DFT (PBEsol) run on LaY₂ScP₄ (lanthanum yttrium scandium phosphide) in Imma, Imma atomic arrangement with 62% mixed pairs finished: mean atomic volume = 22.3 Å³/atom
DFT (PBEsol) run on La-Pd-Al compound LaPd₅Al₄ in P4/mmm finished: mean atomic volume = 15.6 Å³/atom
OFR2 run on PtO (platinum oxide) in P6₃mc finished: mean atomic volume = 12.0 Å³/atom; vs experimental value: PtO (P42/mmc): volume 12.34 Å³/atom (diffraction)
r2SCAN meta-GGA run on Pt-Ni-Sn compound Pt₄Ni₃Sn in I4/mmm, spin-restricted finished: mean atomic volume = 14.0 Å³/atom
rVV10 run on C₈H₆Se₂ in P2₁/c, external pressure of 3 GPa finished: mean atomic volume = 10.5 Å³/atom
DFT (PBEsol) run on Pt-Ni compound PtNi₄ in I4/m, (001) biaxial strain, ε = +0.8% finished: mean atomic volume = 11.5 Å³/atom
SevenNet-l3i5 (machine-learned potential) run on Ta8W in I4/mmm finished: mean atomic volume = 18.1 Å³/atom
DFT (PBEsol) run on Sc2SnSb in Cmcm finished: mean atomic volume = 23.8 Å³/atom